DFT results

Crystal & Space group & Theory & Shear elastic modulus [GPa] & Modulus of elasticity [GPa] & Poisson ratio & ρ [g/cm^3] & Hydrostatic bulk modulus [GPa] & Universal anisotropy index A^U & measured \\
\hline
CaTaF7 & P21/m & r²SCAN & 26.9 & 70.8 & 0.32 & 5.41 & 64.7 & 1.7 & - \\
Li2PtGa & F-43m & r²SCAN & 35.8 & 95.0 & 0.33 & 8.51 & 92.3 & 3.5 & - \\
triclinic C$_3$H$_4$ON$_2$S & No. 2 & r²SCAN+rVV10 & 8.3 & 21.2 & 0.28 & 1.77 & 12.4 & 7.6 & - \\
haradaite (SrVSi$_2$O$_7$) & - & r²SCAN+U & 53.9 & 137 & 0.27 & 3.74 & 94.6 & 1.9 & density 3.8 g/cm³ (haradaite) \\
cubic YNiCuIn & No. 216 & r²SCAN & 31.0 & 84.4 & 0.36 & 7.76 & 102 & 0.14 & - \\
La2MgIr2 & Immm & r²SCAN & 18.3 & 51.7 & 0.41 & 9.90 & 92.6 & 2.5 & - \\
orthoferrite SmFeO3 & Pnma & r²SCAN+U & 87.9 & 228 & 0.30 & 7.22 & 190 & 0.14 & density 7.239 g/cm³ (single crystal, X-ray density, X-ray diffraction), bulk modulus 183 GPa (orthorhombic perovskite, powder, synchrotron XRD in diamond anvil cell) \\
monoclinic Ir$_3$PdGe$_4$ & No. 6 & r²SCAN & 75.1 & 197 & 0.31 & 12.9 & 174 & 0.45 & - \\
monoclinic Pb(N$_3$)Cl & No. 11 & r²SCAN & 20.3 & 53.1 & 0.31 & 5.51 & 44.9 & 1.2 & - \\
monoclinic Ni$_3$Ir$_2$Zn$_2$ & No. 12 & r²SCAN & 79.0 & 210 & 0.33 & 13.2 & 202 & 1.2 & - \\
monoclinic Ca$_5$MnO$_6$ & No. 12 & r²SCAN+U & 76.3 & 189 & 0.24 & 3.66 & 122 & 0.01 & - \\
monoclinic Ca$_2$PtGe & No. 11 & r²SCAN & 20.1 & 53.5 & 0.33 & 5.83 & 50.3 & 0.80 & - \\